First-principles data

EuCu5Ni4Sn4 [I4/mcm] by PBE+U => unit-cell parameter a 8.581 Å, cell length c 12.44 Å
Cd2Pb [P63/mmc], at 6 GPa by PET-OMat-S (machine-learned potential) => volume per atom 24 A^3/atom
orthorhombic zinc germanium dinitride [Ima2], external pressure of 15 GPa by GGA-PBEsol => volume per atom 11 A^3/atom; vs measured: ZnGeN2 (Pna21) at ambient pressure: volume = 11.40 Å³/atom (diffraction)
trigonal In3AlGa2P3As3 [P31m], under biaxial strain of +1% in the (0001) plane by HSEsol => theoretical Eg^dir 0.555 eV
VHfTa2Si2 [Amm2], at 6 GPa by LAK => near-Fermi-level density of states (DOS, window half-width ≈ 0.2 eV) 0.633 states/eV per atom
SnSSe, sheet by GGA-PBEsol (remark: without LO-TO splitting) => highest-frequency Γ mode without LO–TO splitting 327 cm^-1
tetragonal ordered CuSe0.25Te0.75 [P4mm] by LDA (VWN) => near-Fermi-level density of states (DOS, window half-width ≈ 0.2 eV) 0.548 states/eV per atom
trigonal titanium molybdenum nitride (TiMoN2) [P-3m1], same cell size and shape as ZrMoN2 by r2SCAN meta-GGA => near-Fermi-level density of states (DOS, window half-width ≈ 0.2 eV) 0.398 states/eV per atom, mean Fermi velocity ⟨vF⟩ 3.039 10⁵ m/s